1T-niobium disulfide, C(S) center, 5.56% C-doped / r2SCAN+rVV10 / D(E) averaged from about 0.4 eV below to about 0.4 eV above EF: 0.472 states/eV per atom
trigonal SnGa2MgO6 (P-3m1), neutral Vac(Sn) center, relative to the pure elements, supercell of 40 atoms / r2SCAN meta-GGA / formation enthalpy: 10.26 eV
In6Ga2Te3Se3S2 (Cm) / PBE0-1/3 / computed band-gap energy: 1.85 eV
InGaZnO4 (R3m), Cr substituting for In, 1 in 4 / PBEsol+DMFT / largest screened d-shell local moment in the paramagnetic phase: 2.972 μB / largest instantaneous d-shell magnetic moment: 3.098 μB
orthorhombic Nb2Ta (Cmmm), (010) facet, 6.9 Å thick film / GGA-PBEsol / computed band-gap energy: 0.00 eV
monoclinic Cr2NbSe6 (C2/m) / HSE06 hybrid DFT / magnetic moment: 0.61 μ_B/atom
Mo3Ti, film with its surfaces parallel to the (010) planes, roughly 9 Å in thickness, a {110} face of the cubic parent, outermost titanium substituted with tantalum / HSE12s+SOC / computed band-gap energy: 0.00 eV
Ta3GeN (Cmcm), neutral Ta vacancy (17-fold site), 30-atom cell, from the pure elements / GGA-PBEsol / formation enthalpy: 1.90 eV
monoclinic Cu6Zn2Au3 (C2/m) / HSE06 hybrid DFT / atomic volume: 14.0 Å3/atom
trigonal BiCo2O6 (P-31m), (11-20) facet, 9.7 Å thick film / r2SCAN meta-GGA / average nearest-neighbour interatomic distance: 1.825 Å / slab thickness between the outermost nuclei: 9.177 Å / minimum interatomic distance: 1.653 Å
tetragonal In3CuPd2 (P4/mmm) / r2SCAN meta-GGA / atomic volume: 17.2 Å3/atom
cubic SrBa4B3N6 (Im-3m), neutral Vac(N) center, 28-atom host supercell / HSE06 hybrid DFT / D(E) averaged from about 0.4 eV below to about 0.4 eV above EF: 0.303 states/eV per atom
PtZn3 (I4/mmm), Ag substituting for Pt, 1 in 9 / HSE06 hybrid DFT / D(E) averaged from about 0.4 eV below to about 0.4 eV above EF: 0.176 states/eV per atom
HfMoCr4 (F-43m), Na substituting for Hf, 1 in 4 / BEEF-vdW / D(E) averaged from about 0.4 eV below to about 0.4 eV above EF: 0.889 states/eV per atom
monoclinic Mo3Hf2Ge4 (P21/c) / HSE06 hybrid DFT / D(E) averaged from about 0.4 eV below to about 0.4 eV above EF: 0.489 states/eV per atom
hexagonal Al2Fe3Si (P63/mmc) / GGA-PBEsol / elastic stiffness constant C13: 100.3 GPa / elastic stiffness constant C33: 384.2 GPa / elastic stiffness constant C44: 70.04 GPa / largest single-site spin moment (m_max): 1.466 μB / Hill-averaged Poisson ratio: 0.285 / polycrystalline longitudinal sound velocity: 7.399 km s⁻¹
A15 SnV3, Ti(V) center, 1-in-24 replacement / r2SCAN meta-GGA / lattice parameter a: 4.947 Å / mean distance between the dopant and its 14 nearest neighbours: 2.901 Å / lattice volume change on a per-atom basis: 0.751 %
Ba2Au4Zn3Ga (P-4m2), neutral Zn vacancy (4-fold site), 30-atom cell / GGA-PBEsol / D(E) averaged from about 0.4 eV below to about 0.4 eV above EF: 0.492 states/eV per atom
TaNbCu3Al3 (P4mm), neutral Al-on-Nb antisite, 32-atom cell / r2SCAN meta-GGA / D(E) averaged from about 0.4 eV below to about 0.4 eV above EF: 0.445 states/eV per atom
monoclinic Ga2AlInP3As (Pm) / r2SCAN meta-GGA / atomic volume: 22.2 Å3/atom
Mg2HgSe3 (Cc), (010) surface, 6.4 Å film / DFT-LDA / computed band-gap energy: 1.85 eV
cubic Ti2NaO4 (Fd-3m), neutral Vac(Ti) center, relative to the pure elements, supercell of 28 atoms / DFT-LDA (remark: doubtful: it includes the strain energy of another functional's geometry) / formation enthalpy: 3.97 eV
monoclinic Ti3Nb2C5 (C2/m), (100) facet, 13.3 Å thick film / HISS (remark: doubtful: it includes the strain energy of another functional's geometry) / surface energy σ: 4.16 J/m^2
orthorhombic BaMgF4 (barium magnesium fluoride) (Cmc21) / N12-SX / computed widest DOS gap near the Fermi level EF: 9.362 eV / computed highest occupied to lowest unoccupied eigenvalue gap: 9.362 eV [lab value: optical gap 9.5 eV (absorption onset from transmission and excitation spectra)]